Simulation summary

rev-vdW-DF2 gives NiAs-type platinum monobismuthide (under 1.5 GPa) a mean atomic volume of 23.7 Å³ per atom. In experiments on PtBi (P63/mmc) at ambient pressure, the volume is 22.13 Å³/atom (diffraction).
r2SCAN meta-GGA predicts that Ca₂ZrSnO₆ (#87) has a mean atomic volume of 12.9 Å³ per atom.